MgLi2SnSe3Te [Cm, monoclinic] by HSE => theoretical electronic band gap 2.1 eV
Cu2SiS3 [Imm2, orthorhombic], -0.75% biaxial strain in the (010) plane by DFT-LDA => strain-induced change in total energy 1.175 meV per atom, direction-averaged in-plane stress σ_ip (positive for tension) -1.351 GPa
RhSn2 [Fm-3m, cubic] by r²SCAN+rVV10 => volume 21 A^3/atom; vs experiment: RhSn2 (I4/mcm): volume 19.37 Å³/atom (diffraction)
Ag2ZnSiS4 [I-42m] by PET-OMat-S (machine-learned potential) => heat of formation -0.5 eV/atom
Sr2MnZnO2S2 [Cm, monoclinic] by PET-OMat-S (machine-learned potential) => bulk elastic modulus 60 GPa
SrC2 [P42/mnm] by evGW@r²SCAN => theoretical electronic band gap 4.9 eV
Ta3AlC2 MAX phase, +1% uniaxial strain along [1-100] by N12 => density of states within about 0.4 eV of the Fermi energy 0.211 states/eV per atom
RuIrNi2Si8 [P4/mmm] by GGA-PBEsol => volume 14 A^3/atom
LaAuOS [Cmme, orthorhombic] by WC => bulk elastic modulus 89 GPa
Cu2YBiO6 [R3, rhombohedral] by r²SCAN (remark: doubtful) => heat of formation -1.6 eV/atom
Mg2Pb4Se5Te [P3m1, trigonal] by PET-OMat-S (machine-learned potential) => volume 36 A^3/atom
gamma′-Ni4N, +2.4% biaxial strain in the (001) plane by MS-B86bl => strain-induced change in total energy 11.65 meV per atom, direction-averaged in-plane stress σ_ip (positive for tension) 8.360 GPa
ZnB2O4 [C2/c, monoclinic] by PET-OMat-S (machine-learned potential) => Hill shear modulus 41.25 GPa, isotropic Young's modulus in the Voigt–Reuss–Hill (VRH) scheme 106.6 GPa, Poisson's ratio ν_H in the Hill approximation 0.292, longitudinal sound speed in the polycrystalline material 5.778 km s⁻¹, speed of sound (shear waves, polycrystal) 3.132 km s⁻¹, elastic-constant Debye temperature T_D 509.5 K
IrTeBr [P3m1, trigonal] by rev-vdW-DF2 => electron band mass 0.85 m_e
Rh2ZnB2 [I4/mmm, tetragonal] by r²SCAN => volume 11 A^3/atom
Mg3SSe2 [Immm, orthorhombic] by PBEsol+SOC => theoretical smallest direct gap 1.955 eV